Simulation summary

[rVV10] InSbTe3 (Pnma), sheet, 4 layers: effective mass of electrons = 0.38 m₀
[MS0] tetragonal Sr₂CaLaIr (#123): mean density of states in a window of roughly ±0.4 eV centred on E_F = 0.744 states/eV per atom
[PBEsol] cubic WCrFeAl (#216), neutral Fe-on-Cr antisite, 32-atom simulation cell, with respect to the elemental phases: defect formation energy = -0.97 eV
[MACE-MPA-0 (machine-learned potential)] tetragonal AlHfNbO₆ (#102): incompressibility = 198 GPa
[PET-OMat-S (machine-learned potential)] monoclinic ordered Zr₀.₅Ti₀.₅SiO₄ (#8), Hf on the Ti site, substituted fraction x = 1/4: substitution energy E_sub = -1.65 eV
[HSE06] SrMgIn3 (I-4m2), (100) surface, 9.3 Å film: work function Φ = 3.64 eV
[HSE06] ScAuAg, (100) film, about 9 Å thick, with Zn for the outermost Ag: work function Φ = 3.62 eV
[HSE06] MgZnSSe (Pm): calculated largest E_g near the Fermi energy = 3.045 eV, calculated gap between the highest occupied and lowest unoccupied levels = 3.045 eV
[r2SCAN+D3(BJ)] tetragonal Ta₂S (#129): average volume per atom = 16.7 Å³ per atom [measured: Ta2S (Pbcm): volume 17.35 Å³/atom (diffraction)]
[vdW-DF-cx] tetragonal CuAsO₄ (#82), Au on the Cu site, substituted fraction x = 1/4 (remark: doubtful: it includes the strain energy of another functional's geometry): substitution energy E_sub = 0.74 eV
[PBEsol] tetragonal TlAlPo₂(101) slab (#140), film thickness 10.7 Å: CBM depth below vacuum = 3.86 eV
[optB88-vdW] ZrPtSi (P31m), Sn substituting for Si (next to 3 Pt and 6 Zr), 1 in 9 (remark: doubtful: it includes the strain energy of another functional's geometry): substitution energy E_sub = 1.48 eV
[HSE06] cubic Pb₂TiNbO₆ (#225), Bi on the Pb site, substituted fraction x = 1/8: mean density of states in a window of roughly ±0.4 eV centred on E_F = 0.310 states/eV per atom
[HSE06] monoclinic Ca₂Cu₃Ga₂ (#12), Sn on the Ga site, substituted fraction x = 1/8: mean density of states in a window of roughly ±0.4 eV centred on E_F = 0.332 states/eV per atom
[vdW-DF-cx] tetragonal Ru₃CoAl₄(100) slab (#139), film thickness 8.3 Å: work function Φ = 4.66 eV
[HSE06] orthorhombic ordered In₀.₅Ga₀.₅P₀.₅As₀.₅ (#25), N on the P site (next to 2 Ga and 2 In), substituted fraction x = 1/8: calculated largest E_g near the Fermi energy = 0.567 eV, calculated gap between the highest occupied and lowest unoccupied levels = 0.567 eV